Calculated properties

Task: estimate the GGA-PBEsol result for RuNi2Cu2 (space group R-3m, no. 166).
Answer: cell volume per atom 11 Å³ per atom

Task: estimate the SevenNet-0 (machine-learned potential) result for WMo2Si6 (space group Fmmm, no. 69).
Answer: cell volume per atom 14 Å³ per atom

Q: What does SevenNet-l3i5 (machine-learned potential) give for ZrGe2 (zirconium digermanide) (space group P2_1/m, no. 11)?
A: The cell volume per atom is 19 Å³ per atom.
As measured, ZrGe2 (Cmcm) has a volume of 17.78 Å³/atom (diffraction).

Q: What does HSE give for CaAg2Sn2 (space group Fmmm)?
A: The cell volume per atom is 25 Å³ per atom.

Q: What does r²SCAN give for Zr2Mo3WO16 (space group P1, no. 1)?
A: The cell volume per atom is 13 Å³ per atom.

Task: estimate the rev-vdW-DF2 result for La4SnPb3O4 (space group I4mm, no. 107).
Answer: cell volume per atom 24 Å³ per atom

Q: What does rVV10 give for AgSnSb (space group P3m1)?
A: The cell volume per atom is 27 Å³ per atom.

Q: What does PET-OMat-S (machine-learned potential) give for Sr2GeS4 (space group Fddd)?
A: The cell volume per atom is 28 Å³ per atom.

Q: What does r²SCAN+rVV10 give for PbGeI4 (space group C2/m, no. 12)?
A: The cell volume per atom is 39 Å³ per atom.

Q: What does r²SCAN give for Ga5P2AsSb2 (space group Imm2, no. 44)?
A: The cell volume per atom is 24 Å³ per atom.

Q: What does GGA-PBEsol give for Ni2AsPO8 (space group Imm2, no. 44)?
A: The cell volume per atom is 9 Å³ per atom.

Task: estimate the HSE result for CaRu2Ga5 (space group C2/m, no. 12).
Answer: cell volume per atom 17 Å³ per atom